Simulation summary

[DFT (PBEsol)] cerium hexaboride (CeB6) [Pm-3m]: magnetic moment = 0.11 μB per atom
[DFT (PBEsol)] ScAlO3 [R3c], +1.6% biaxial strain in the (0001) plane, other dimensions held: energy relative to the unstrained cell = 8.153 meV/atom, mean in-plane stress, positive in tension = 8.341 GPa
[rSCAN] Ag [Fm-3m], at 6 GPa: density of states within about 0.2 eV of the Fermi level = 0.248 states/eV per atom, mean Fermi velocity = 14.99 10⁵ m/s
[MACE-MPA-0 (machine-learned potential)] Ni3Cu3Sn2 [R-3m]: volume = 13.6 Å³ per atom
[DFT (PBEsol)] fergusonite yttrium niobate [C2/c], +0.75% uniaxial strain along [001]: calculated band gap = 3.58 eV; vs observed: unstrained YNbO4 (C2/c): band gap 4.1 eV
[DFT (PBEsol)] Co-Pt-Ni compound Co2PtNi [C2/m], +3.6% biaxial strain in the (001) plane, other dimensions held: magnetic moment = 1.13 μB per atom
[SCAN] Mn2NiCuSb2 [R3m] (remark: doubtful: it includes the strain energy of another functional's geometry): formation energy = -0.27 eV per atom
[DFT (PBEsol)] Mg3ZnO4 [Pm-3m], at 15 GPa: volume = 8.8 Å³ per atom
[DFT (PBE)] PbZnSeTe [R3m]: hole mass (harmonic mean over directions) = 0.558 m_e
[DFT-LDA] Cd2GeSiO6 [R3] (remark: doubtful): hole mass (harmonic mean over directions) = 2.167 m_e
[r2SCAN meta-GGA] titanium nitride (TiN), +0.75% biaxial strain in the (001) plane: volume = 9.6 Å³ per atom; vs observed: unstrained TiN (Fm-3m): volume 9.49 Å³/atom (diffraction)
[r2SCAN meta-GGA] AlB3N2P2 [Cm]: lattice constant a = 11.28 Å, lattice constant b = 3.045 Å, lattice constant c = 5.299 Å, density = 3.075 g/cm³, mean distance to the nearest neighbour = 1.749 Å, β of the conventional cell = 117.5 °
[DFT (PBE)] ordered Mg0.75Cd0.25O [Pm-3m]: volume = 10.9 Å³ per atom
[vdW-DF-cx] hexagonal close-packed zinc, at 2 GPa: density of states within about 0.2 eV of the Fermi level = 0.167 states/eV per atom, mean Fermi velocity = 14.89 10⁵ m/s
[r2SCAN meta-GGA] CdZnSe2 [P3m1] (remark: without LO-TO splitting): highest zone-center phonon = 209 cm⁻¹
[DFT (PBE)] calcium hafnium oxide CaHf2O5 [Cmcm]: calculated smallest direct gap = 4.943 eV
[DFT (PBE)] barium lutetium niobium oxide Ba2LuNbO6 [P4/mmm], at 6 GPa: volume = 14.5 Å³ per atom
[DFT (PBE)] 1T-palladium ditelluride, at 3 GPa: lattice constant a = 4.049 Å, lattice constant c = 5.056 Å, density = 8.364 g/cm³, mean distance to the nearest neighbour = 2.709 Å, shortest distance from Pd to its first shell of neighbours = 2.709 Å, longest distance from Pd to its first shell of neighbours = 2.709 Å; vs observed: PdTe2 (Cd(OH)2 (C6) type, P-3m1) at ambient pressure: density 8.3 g/cm³ (single crystal, X-ray density); PdTe2 (Cd(OH)2 type, P-3m1) at ambient pressure: a = 4.037, c = 5.126 Å (293 K, X-ray powder diffraction)
[DFT (PBE)] Ba3B2As4 [P212121], +2% biaxial strain in the (010) plane: calculated band gap = 1.47 eV
[DFT (PBEsol)] α-quartz-type gallium arsenate: lattice constant a = 5.005 Å, lattice constant c = 11.49 Å, density = 4.169 g/cm³, mean distance to the nearest neighbour = 1.729 Å; vs observed: a = 5 Å (low quartz type), density 4.2 g/cm³ (hexagonal, calculated from X-ray cell)
[r2SCAN meta-GGA] tantalum tungsten molybdenum phosphide Ta2WMoP4 [Pmm2]: longest distance from Mo to its first shell of neighbours = 2.467 Å
[DFT (PBEsol)] PVO4 [Cmmm], on the lattice of PNbO4: density of states within about 0.2 eV of the Fermi level = 0.384 states/eV per atom, spin polarisation near the Fermi level = 79.22 %
[DFT (PBE)] Pb4SSeTe2 [Pmm2], +1.6% biaxial strain in the (010) plane: hole mass (harmonic mean over directions) = 0.135 m_e, energy relative to the unstrained cell = 4.822 meV/atom, mean in-plane stress, positive in tension = 1.398 GPa
[DFT-LDA] arsenic (As) [P63/mmc]: calculated band gap = 0.00 eV; vs observed: As (amorphous): band gap 1.18 eV (300 K)
[PET-OMAD-S (machine-learned potential)] ordered W0.5Mo0.5N [P3m1]: volume = 9.9 Å³ per atom
[SevenNet-l3i5 (machine-learned potential)] Sn4HfGe3 [P3m1] (remark: without LO-TO splitting): highest zone-center phonon = 222 cm⁻¹
[DFT (PBEsol)] α-cristobalite GeO2 [P41212]: elastic constant C33 = 39.68 GPa, elastic constant C44 = 43.51 GPa, Poisson's ratio (Hill average) = 0.071, longitudinal speed of sound in a polycrystal = 3.635 km/s, transverse speed of sound in a polycrystal = 2.470 km/s, elastic Debye temperature = 326.2 K; vs observed: GeO2 (amorphous): Poisson's ratio 0.209 (298 K), transverse speed of sound 2.21 km/s (290 K); GeO2 (rutile, P42/mnm): longitudinal speed of sound 8.56 km/s (293 K, Hill average of single-crystal elastic constants, ultrasonic pulse), Debye temperature 773.3 K (293 K, from elastic constants, Hill average of single-crystal elastic constants, ultrasonic pulse)
[r2SCAN meta-GGA] B3 aluminum phosphide, +1.6% uniaxial strain along [110], other dimensions held: static dielectric constant = 9.6; vs observed: unstrained AlP (zincblende, F-43m): static permittivity 9.8 (298 K)
[SCAN] copper manganese antimonide CuMnSb [I-4m2] (remark: doubtful: it includes the strain energy of another functional's geometry): formation energy = -0.12 eV per atom
[DFT (PBEsol)] cesium silver antimony chloride double perovskite [Fm-3m], +1.5% biaxial strain in the (001) plane: lowest optical phonon at the zone centre (negative if imaginary) = 15.84 cm⁻¹, mean electronic relative permittivity = 4.750, long-wavelength refractive index (mean over directions) = 2.179, birefringence (extraordinary less ordinary index) = 0.053
[HSE06 hybrid DFT] Al4HfGeSi2O14 [Cm]: calculated band gap = 5.87 eV
[GW (G₀W₀@PBE)] MgPbSSe [R3m]: calculated band gap = 1.34 eV